First-principles data

r2SCANh gives NaLi3SiS4 (space group Aea2) a calculated band-gap energy of 4.91 eV. r2SCAN+rVV10 gives triclinic Pb$_{2}$ReO$_{4}$F$_{3}$ (space group P1, #1) a calculated band-gap energy of 3.75 eV. HSE06 predicts that Pb3Te2Se (space group P-3m1) has a calculated band-gap energy of 0.99 eV. HSE06 predicts that orthorhombic barium gold tin telluride BaAu$_{2}$SnTe$_{4}$ (space group I222, #23) has a calculated band-gap energy of 0.37 eV. r2SCAN+U predicts that Mo2O5 (space group P21/m) has a calculated band-gap energy of 1.28 eV. r2SCAN+U gives orthorhombic Na$_{4}$NiOF$_{4}$ (space group Pmmn, #59) a calculated band-gap energy of 3.49 eV. HSE06 gives rhombohedral lutetium hafnium oxide LuHf$_{4}$O$_{3}$ (space group R-3m, #166) a calculated band-gap energy of 0.00 eV. HSEsol predicts that CsPbBr3 (space group C2/m) has a calculated band-gap energy of 3.63 eV. r2SCAN gives monoclinic CoVO(PO$_{4}$) (space group C2/c, #15) a calculated band-gap energy of 0.31 eV. HSE06 predicts that Cs2Zn3TeS3 (space group Cm) has a calculated band-gap energy of 3.48 eV. r2SCAN gives trigonal Ta$_{6}$CN$_{2}$ (space group P312, #149) a calculated band-gap energy of 0.00 eV. PBE predicts that B1 ScS has a calculated band-gap energy of 0.00 eV. Experiment gives it a band gap of 0 eV (metallic, no gap). DD-r2SCANH with spin-orbit coupling gives cubic Cs$_{2}$AgBiBr$_{6}$ a calculated band-gap energy of 2.42 eV. In experiments on Cs2AgBiBr6 (Fm-3m), the band gap is 2.02 eV. r2SCAN predicts that tetragonal Mn$_{3}$Ge (space group I4/mmm, #139) has a calculated band-gap energy of 0.00 eV. When Mn3Ge (phase not stated) is measured, the band gap is 0 eV (a metal, no gap). r2SCAN+rVV10 predicts that CdIBr (space group P3m1) has a calculated band-gap energy of 2.67 eV. HSE06 predicts that orthorhombic K$_{5}$TlP$_{2}$S (space group Imm2, #44) has a calculated band-gap energy of 2.07 eV. PBE gives orthorhombic TiTaNi intermetallic (space group Fddd, #70) a calculated band-gap energy of 0.00 eV. GW (G₀W₀@HSE06) predicts that rhombohedral Sr$_{2}$BN$_{2}$(N$_{3}$) (space group R-3m, #166) (start: HSE06) has a calculated band-gap energy of 4.59 eV. HSE06 predicts that HfMoO4(TeO3) (space group P3) has a calculated band-gap energy of 5.35 eV. HSE06 gives RbMgP (space group P63/mmc) a calculated band-gap energy of 1.61 eV. HSE06 gives CaInAlTe4 (space group I-4) a calculated band-gap energy of 2.64 eV. HSE06 predicts that orthorhombic CsCdBS$_{3}$ (space group Aem2, #39) has a calculated band-gap energy of 3.24 eV. HSE06 predicts that BaZrSe3 (space group P-1) has a calculated band-gap energy of 2.57 eV. HSE06 predicts that tetragonal potassium aluminum sulfide KAlS$_{2}$ (space group I-42d, #122) has a calculated band-gap energy of 4.84 eV. r2SCAN gives Na6Si2O7 (space group P-1) a calculated band-gap energy of 4.23 eV. HSE06 gives rhombohedral potassium strontium oxide K$_{2}$Sr$_{8}$O$_{9}$ (space group R-3m, #166) a calculated band-gap energy of 1.35 eV. r2SCAN gives Cr2OsN4 (space group Fd-3m) a calculated band-gap energy of 0.00 eV. evGW0 gives NaH2P3O6F6 (space group P1) a calculated band-gap energy of 10.93 eV. PBE predicts that zircon-type DyAsO$_{4}$ (remark: 4f levels left out) has a calculated band-gap energy of 3.80 eV. HSE06 gives rhombohedral magnesium tungsten oxide Mg$_{3}$WO$_{6}$ (space group R3, #146) a calculated band-gap energy of 4.84 eV. DD-r2SCANH with spin-orbit coupling gives rhombohedral K$_{3}$La$_{3}$Te$_{2}$S$_{4}$ (space group R-3m, #166) a calculated band-gap energy of 2.10 eV. HSE06 predicts that Mg$_3$BaKAs$_3$ (space group P4/nmm) has a calculated band-gap energy of 1.42 eV.